* Ag (No. 229), uniaxial ε_[001] = +3.6%, ε⊥ = 0: LDA density of states within about 0.2 eV of the Fermi level 0.289 states/eV per atom, mean Fermi velocity 13.63 10⁵ m/s, energy relative to the unstrained cell 5.293 meV/atom, uniaxial stress, positive in tension 3.394 GPa
* Zn3SiO (No. 74): N12 density of states within about 0.2 eV of the Fermi level 0.166 states/eV per atom
* PdPt4 (No. 12), pressurized to 12 GPa: LDA density of states within about 0.2 eV of the Fermi level 1.787 states/eV per atom
* Rh5Fe (No. 123), pressurized to 15 GPa: optB88-vdW (remark: not the ground state) density of states within about 0.2 eV of the Fermi level 1.202 states/eV per atom, spin polarisation near the Fermi level 4.95 %, largest spin moment on one atom 2.161 μB
* NiZrGeAs (No. 129): TM density of states within about 0.2 eV of the Fermi level 0.673 states/eV per atom, spin polarisation near the Fermi level -37.63 %, largest spin moment on one atom 0.200 μB
* ScVFe2C (P4/mmm): HSE03 (remark: doubtful: a missing or small moment may come from starting with too little spin, or none) density of states within about 0.2 eV of the Fermi level 0.650 states/eV per atom
* WC-type NbN, +1.5% [11-20]/[1-100] shear strain: LDA density of states within about 0.2 eV of the Fermi level 0.127 states/eV per atom, energy relative to the unstrained cell 1.454 meV/atom, shear stress 2.990 GPa
* hexagonal WN (No. 187), +1.5% axial strain in the [0001] direction: r²SCAN density of states within about 0.2 eV of the Fermi level 0.506 states/eV per atom, mean Fermi velocity 7.280 10⁵ m/s, energy relative to the unstrained cell 2.777 meV/atom, uniaxial stress, positive in tension 6.740 GPa
* AgCuPS4 (No. 82), (001) plane strained biaxially by -1.5%: r²SCAN density of states within about 0.2 eV of the Fermi level 0.703 states/eV per atom, energy relative to the unstrained cell 1.268 meV/atom, mean in-plane stress, positive in tension -0.522 GPa
* La4ZnAg5 (No. 38): PBEsol density of states within about 0.2 eV of the Fermi level 0.784 states/eV per atom, shear modulus (Hill average) 18.88 GPa, Young's modulus (Hill average) 50.78 GPa, Poisson's ratio (Hill average) 0.345, longitudinal speed of sound in a polycrystal 3.186 km/s, transverse speed of sound in a polycrystal 1.551 km/s
* V3RhPt4 (No. 38), pressurized to 8 GPa: PBEsol density of states within about 0.2 eV of the Fermi level 0.971 states/eV per atom
* B2 CoFe (Pm-3m), +1.6% uniaxial strain along [001]: r²SCAN density of states within about 0.2 eV of the Fermi level 0.337 states/eV per atom, mean Fermi velocity 6.726 10⁵ m/s, spin polarisation near the Fermi level -23.43 %, largest spin moment on one atom 3.100 μB, orbital moment of the most magnetic element 0.046 μB, energy relative to the unstrained cell 1.772 meV/atom; vs experiment: unstrained CoFe (CuZn type, Pm-3m): ordered moment 3 μB (for Fe, ordered state)
* Sc2RuAu (No. 225), lattice parameters set to Sc2RuPd values: LDA density of states within about 0.2 eV of the Fermi level 0.563 states/eV per atom, mean Fermi velocity 5.792 10⁵ m/s
* ordered Hf0.5Ti2.5C2 (No. 156), pressurized to 8 GPa: PBEsol density of states within about 0.2 eV of the Fermi level 0.313 states/eV per atom
* CeIrCoSi2 (No. 119): SCAN density of states within about 0.2 eV of the Fermi level 1.008 states/eV per atom
* InAu2Sb (No. 123), -0.5% axial strain in the [100] direction: PBEsol density of states within about 0.2 eV of the Fermi level 0.394 states/eV per atom, mean Fermi velocity 10.63 10⁵ m/s
* Pt2Ge3 (No. 194), lattice parameters set to Pt2Si3 values: WC density of states within about 0.2 eV of the Fermi level 0.324 states/eV per atom
* Cu3As (No. 223): PBEsol (remark: doubtful) density of states within about 0.2 eV of the Fermi level 0.290 states/eV per atom
* Nb2GaC MAX phase (No. 194), uniaxial ε_[0001] = +1%, ε⊥ = 0: LDA density of states within about 0.2 eV of the Fermi level 0.441 states/eV per atom
* CdAl2C (P63/mmc): HSE06 density of states within about 0.2 eV of the Fermi level 0.252 states/eV per atom
* Co2Ag2Cu (No. 160): vdW-DF2 density of states within about 0.2 eV of the Fermi level 0.889 states/eV per atom, spin polarisation near the Fermi level -64.52 %, largest spin moment on one atom 1.612 μB
* TaSi2C3 (No. 156): r²SCAN density of states within about 0.2 eV of the Fermi level 0.433 states/eV per atom
* Zr4MnPdP2 (No. 6): LDA density of states within about 0.2 eV of the Fermi level 0.874 states/eV per atom, spin polarisation near the Fermi level -5.38 %, largest spin moment on one atom 1.237 μB
* Al4BN4Sb (No. 160), pressurized to 1 GPa: LDA density of states within about 0.2 eV of the Fermi level 0.119 states/eV per atom
* MoRhNiAg (No. 99): PBEsol density of states within about 0.2 eV of the Fermi level 1.284 states/eV per atom, mean Fermi velocity 2.576 10⁵ m/s
* NbNiSi3 (Cmmm): r2SCAN+rVV10 density of states within about 0.2 eV of the Fermi level 0.468 states/eV per atom
* La2V2Si3 (No. 12): rMS-RPBEl density of states within about 0.2 eV of the Fermi level 0.827 states/eV per atom
* Ga4N2PAs (No. 25): vdW-DF-cx density of states within about 0.2 eV of the Fermi level 0.067 states/eV per atom
* Ba2MnMoO6 (No. 225), pressurized to 10 GPa: PBEsol (remark: doubtful) density of states within about 0.2 eV of the Fermi level 0.289 states/eV per atom, spin polarisation near the Fermi level -60.32 %, largest spin moment on one atom 1.740 μB; vs experiment: Ba2MnMoO6 (cubic rock-salt-ordered double perovskite, Fm-3m) at ambient pressure: ordered moment 4.04 μB (powder, for Mn, neutron diffraction)
* AgBi (No. 63): optPBE-vdW density of states within about 0.2 eV of the Fermi level 0.456 states/eV per atom, mean Fermi velocity 9.162 10⁵ m/s
* Hf4AlC2Se (P-6m2): SG4 density of states within about 0.2 eV of the Fermi level 0.193 states/eV per atom
* La3SiN (No. 63): r²SCAN density of states within about 0.2 eV of the Fermi level 0.880 states/eV per atom